Boltzmann equation in the hybrid HSE06 run on Bi2GeO5 (Cmc21) finished: relative coherence contribution to the lattice thermal conductivity at 300 K (BTE, HSE06) = 30.44 %, ratio of largest to smallest principal lattice thermal conductivity at 300 K from the phonon Boltzmann equation at the HSE06 level = 1.61, lowest directional lattice thermal conductivity at 300 K from the Boltzmann transport equation with HSE06 = 1.05 W/m·K, phonon ⟨Γ/ω⟩ at 300 K (HSE06, BTE) = 5.16 %, orientation-averaged phonon thermal conductivity at 300 K calculated with the HSE06 hybrid functional = 1.32 W/m·K
DFT (r2SCAN) run on Lu2O2S (P-3m1) finished: net spin moment = 0.00 Bohr magnetons per atom
perturbation theory (r2SCAN) run on KCsTe (P4/nmm, no. 129) finished: ε∞ (AMSET input) = 3.6
r2SCAN, from the Fermi surface run on hexagonal Pd2Ge (P-62m) finished: mean plasma energy ħω_p = 4.78 eV
hybrid DFT (HSE06) run on V5Sn3Li4O16 (P1, no. 1) finished: calculated Eg^dir = 1.84 eV
hybrid DFT (HSE06) run on WZ gallium(III) arsenide finished: calculated bandgap energy = 1.29 eV; vs measured: GaAs (cubic, F-43m): band gap 1.4 eV (298 K)
r2SCAN+rVV10 run on calcium orthostannate (Ca2SnO4) (Pbam, no. 55) finished: average volume per atom = 12.9 Å^3/atom; vs measured: volume 13.02 Å³/atom (diffraction)
HSE06+D3 run on BiIn2As (I-42d, no. 122) finished: average volume per atom = 31.5 Å^3/atom